First-principles data

PET-OMAD-S (machine-learned potential) gives cubic IrRhAgGa (space group F-43m, #216) (in the IrRhZnGa lattice) (remark: without LO-TO splitting) a highest optical phonon frequency at Γ of 260 1/cm. vdW-DF-cx gives Ag3BiSe4 (space group I-42m) (remark: without LO-TO splitting) a highest optical phonon frequency at Γ of 179 1/cm. r2SCAN meta-GGA predicts that CoNi2Ga3 (space group P4/mmm) (at 4 GPa) (remark: without LO-TO splitting) has a highest optical phonon frequency at Γ of 249 1/cm. r2SCAN meta-GGA predicts that monoclinic Rb2ZrCl2Br4 (space group C2/m, #12) (uniaxial strain ∥ [010]: +1%) (remark: without LO-TO splitting) has a highest optical phonon frequency at Γ of 306 1/cm. PET-OMat-S (machine-learned potential) gives cubic Ti3InB (space group Pm-3m, #221) (remark: without LO-TO splitting) a highest optical phonon frequency at Γ of 670 1/cm. When unstrained CuCNS (3-layer polytype, R3m) is measured, the highest zone-centre phonon is 2173 cm⁻¹ (powder, Raman). r2SCAN meta-GGA predicts that CuCNS (space group P63mc) (+1% biaxial strain in the (10-10) plane, other dimensions held) (remark: without LO-TO splitting) has a highest optical phonon frequency at Γ of 2193 1/cm. DFT (PBEsol) predicts that VFe4AlSn2 (space group R-3m) (remark: without LO-TO splitting) has a highest optical phonon frequency at Γ of 301 1/cm. PET-OMAD-S (machine-learned potential) gives tetragonal In6ZnGeN8 (space group P-42m, #111) (remark: without LO-TO splitting) a highest optical phonon frequency at Γ of 649 1/cm.